Computed values

compound; symmetry; case; theory; result; observed
HgCd2Te3; Cmc21; -; r2SCAN+rVV10; "volumetric mass density 6.45 g/cm3; formation energy ΔE_cp relative to the most competing phases 8 meV atom⁻¹; cohesion energy 2.21 eV/atom"; -
HfTiPt4Zn2; P4/mmm; -; PBEsol; average volume per atom 15.0 Å³ per atom; -
Ti2Be2C3; P-3m1; -; r2SCAN; net magnetic moment μ 0.00 μB per atom; -
Cs2HgSiTe4; I-42m; -; r2SCAN+rVV10; E_form -0.68 eV/atom; -
Cs2LaReN4; P21; -; r2SCAN; net magnetic moment μ 0.00 μB per atom; -
Ti3Se4; P63/m; (11-20) surface; r2SCAN; surface energy σ 0.56 J m⁻²; -
CoBe4Al; P-6m2; -; r2SCAN; E_form -0.23 eV/atom; -
Ge4SbTe4; P3m1; temperature: 300, bands: hse06, carriers: electrons, doping: 19; strained cells' stresses (r2SCAN+rVV10); longitudinal modulus used as AMSET input 73 GPa; -
MgFeSi(PO4)3; R3c; -; r2SCAN+U; "volumetric mass density 3.24 g/cm3; formation energy ΔE_cp relative to the most competing phases 69 meV atom⁻¹"; -
Pt2TiO6; Pnnm; -; r2SCAN+U; compression modulus 234 GPa; -
Li4CuGa2; R-3m; -; r2SCAN; "volumetric mass density 3.87 g/cm3; formation energy ΔE_cp relative to the most competing phases 38 meV atom⁻¹; cohesion energy 2.51 eV/atom; density of states at the Fermi level 0.23 per eV per atom"; -
RuSi; F-43m; -; HSEsol; calculated band gap E_g 0.59 eV; RuSi (P213): band gap = 0.31 eV (activated resistivity)
BiGaO3; Cm; -; r2SCAN; "volumetric mass density 8.33 g/cm3; formation energy ΔE_cp relative to the most competing phases 28 meV atom⁻¹; cohesion energy 4.40 eV/atom"; -
GaSbTe; Pnma; (001)-oriented surface; r2SCAN; surface energy σ 0.04 J m⁻²; -
In4GaN5; I-4; -; r2SCAN+rVV10; average volume per atom 14.5 Å³ per atom; -
C14H3F4; P-6; -; r2SCAN; net magnetic moment μ 0.00 μB per atom; -
K2SnSi3O9·H2O; P21/c; -; r2SCAN; average volume per atom 13.4 Å³ per atom; -
ZnAlSbTe; Pca21; -; MPB, on r2SCAN with the gap of HSE06; minimum pitch between two waveguides at 633 nm 487 nm; -
NaBiNiO4; Pmc21; -; a learned potential, quasi-harmonic to first order, on a structure that the potential relaxed and DFT didn't; coefficient of linear thermal expansion parallel to c at 300 K (machine learning force field) 15.3 ppm/°C; -
W3B5; R32; -; r2SCAN; "volumetric mass density 13.51 g/cm3; cohesion energy 7.13 eV/atom; density of states at the Fermi level 0.258 per eV per atom"; -
Pd2Pt; C2/m; -; optB86b-vdW; "volumetric mass density 15.03 g/cm3; formation energy ΔE_cp relative to the most competing phases 2 meV atom⁻¹; density of states at the Fermi level 2.18 per eV per atom"; -
Cs2Al2OSe3; P-1; -; r2SCAN, harmonic; "minimum optical phonon frequency at q = 0 (r2SCAN, imaginary given as negative) 9 cm-1; r2SCAN maximum zone-center phonon frequency without the nonanalytic correction 743 cm-1; minimum r2SCAN phonon frequency at cell-doubling zone-boundary points (negative if imaginary) 11 cm-1; r²SCAN minimum phonon frequency (negative if imaginary, otherwise set to 0) 0 cm-1; maximum phonon wavenumber at the r2SCAN level 748 cm-1; mode-averaged phonon frequency ω_avg from the r2SCAN meta-GGA 203 cm-1"; -
TlBaCuO2; Pnma; -; r2SCAN+U; "volumetric mass density 7.03 g/cm3; formation energy ΔE_cp relative to the most competing phases 43 meV atom⁻¹"; -
Sn3SbTe2; Immm; (001)-oriented surface; r2SCAN+rVV10; surface energy σ 0.35 J m⁻²; -
ScHS; P-6m2; -; HSE06; calculated band gap E_g 1.71 eV; -
FeGa3; P42/mnm; (112) surface, no spin; r2SCAN; surface energy σ 1.57 J m⁻²; -
NaBaMgGeN3; C2/m; -; r2SCAN; "volumetric mass density 4.82 g/cm3; formation energy ΔE_cp relative to the most competing phases 14 meV atom⁻¹; cohesion energy 3.92 eV/atom"; -
CsAlSi16; Fd-3m; temperature: 300; Boltzmann equation in PET-MAD, on a structure that the potential relaxed and DFT didn't; "MLIP-BTE ⟨κ_lat⟩ at 300 K 9.86 W/mK; lattice thermal conductivity along the most conductive direction at 300 K from the Boltzmann transport equation with a machine-learned potential 9.86 W/mK; κ_L along the lowest-κ direction at 300 K (MLIP, BTE) 9.86 W/mK; lattice thermal conductivity anisotropy ratio κ_max/κ_min at 300 K (BTE, machine-learned potential) 1.00; directionally averaged lattice thermal conductivity κ_L of the isotopically pure crystal at 300 K from the phonon BTE with an ML potential 10.14 W/mK; MLIP-predicted mean relative line width of the phonon modes at 300 K from the Peierls-Boltzmann equation 0.47 %"; -
cubic perovskite BaSiO3; Pm-3m; -; r2SCAN0, of the electrons alone, at long wavelengths; "birefringence 0.000; n 1.975"; BaSiO3 (P212121): refractive index = 1.67
CH2O2F2·HF; P-1; -; r2SCAN+rVV10; compression modulus 8 GPa; -
Zr3CuSi3As3; P4/nmm; spin-orbit: if heavy; phonons alone in r2SCAN, at 300 K; "r2SCAN electron-phonon resistivity at 300 K, SOC-corrected where applicable 22.18 micro-ohm cm; electron MFP at 300 K (r²SCAN, incl. SOC correction if any) 12.1 nm"; -
MgZnAsBr; P-3m1; temperature: 300; derived from AMSET without the carriers' screening of phonons (r2SCAN's bands fitted to HSE06's, with spin-orbit coupling), and from the phonons' Boltzmann equation (r2SCAN+rVV10); figure of merit zT at 900 K and optimal electron doping, with κ_l scaled from its 300 K value 1.27; -